Within PBEsol, CaF2-type CoSi2 (uniaxial [111] strain of -2%) is found to have a lowest q = 0 optical phonon frequency ν_opt (minus sign if imaginary) of 343.5 cm⁻¹.
FeSe [Cmme, no. 67] (biaxially strained by +1.5% in the (001) plane) was studied in rev-vdW-DF2, where its unit-cell edge length a equals 5.162 Å, its lattice constant b equals 5.257 Å, its cell parameter along the c axis equals 5.485 Å, its calculated density equals 6.015 g/cc, its mean nearest-neighbour (NN) spacing equals 2.334 Å and its min. Fe–1NN distance equals 2.334 Å. Experimentally, FeSe (Cmme) has a = 5.309, b = 5.331, c = 5.487 Å (50 K, neutron powder diffraction, on the paper's own axes). Experimentally, unstrained FeSe (P4/nmm) has a density of 6.7 g/cm³ (300 K).
CaMgTe2 [P3m1, no. 156] (biaxially strained by +1.2% in the (0001) plane) was studied in PBEsol, where its lowest q = 0 optical phonon frequency ν_opt (minus sign if imaginary) equals 29.80 cm⁻¹, its mean clamped-ion dielectric constant equals 5.006, its n_avg (long-wavelength limit, mean over directions) equals 2.237 and its birefringence Δn (n_e − n_o) equals -0.002.
Within vdW-DF, ordered Al2S1.5Se1.5 [P2/m, no. 10] (remark: doubtful) is found to have a m_h* (harmonic average over directions) of 0.652 m₀.
Within LDA, SnPbSeTe [Pm, no. 6] is found to have a volume of 29 A^3/atom.
ScBiAl2O6 [R32, no. 155] was studied in PW91, where its m_h* (harmonic average over directions) equals 1.224 m₀.
Within LDA, β-SnSe (biaxially strained by +2% in the (010) plane) is found to have a theoretical VBM–CBM gap of 0.2 eV. In the lab, unstrained SnSe (orthorhombic, Pnma) shows a band gap of 0.9 eV.
Within PBEsol, YHg [Pm-3m, no. 221] (biaxially strained by -1% in the (001) plane) is found to have a volume of 24 A^3/atom. In experiments on unstrained YHg (Pm-3m), the volume is 24.92 Å³/atom (diffraction).